[PBEsol] L12 CrPt3 (Pm-3m), +3% biaxial strain in the (110) plane, other dimensions held: net magnetic moment = 0.69 μB/atom; vs experimental value: unstrained Cr0.25Pt0.75 (Pm-3m): saturation moment per atom 0.63 μB (spontaneous magnetization)
[r2SCAN+SOC] C15 UAl2: net magnetic moment = 0.89 μB/atom
[PBEsol] Cr4ZrSe8 (P-3m1), +2.25% biaxial strain in the (0001) plane: net magnetic moment = 0.83 μB/atom
[SCAN] cubic TiCoPtAl (F-43m, cubic): net magnetic moment = 0.50 μB/atom
[rVV10] Ti2MnFeIr2Al2 (P-4m2): net magnetic moment = 0.11 μB/atom
[r2SCAN] W5Mo4Fe (P4/mmm): net magnetic moment = 0.24 μB/atom
[PBEsol] trigonal Zr2PdMn3Al2 (P3m1, trigonal), (10-10) biaxial strain, ε = -0.8%: net magnetic moment = 0.91 μB/atom
[PBEsol] CdGd3O (R-3m): net magnetic moment = 0.00 μB/atom
[PBEsol] U3Sb4 (I-43d), +1.6% biaxial strain in the (111) plane: net magnetic moment = 0.86 μB/atom; vs experimental value: unstrained U3Sb4 (Th3P4 type, I-43d): saturation moment per atom 0.686 μB
[HSE06] tetragonal NdSBr (P4/nmm, tetragonal): net magnetic moment = 1.00 μB/atom
[TASK] CaFeOTe (P21/m): net magnetic moment = 0.00 μB/atom
[HSE06] monoclinic YbFe2O4 (C2/m, monoclinic) (remark: 4f moments left out): net magnetic moment = 0.00 μB/atom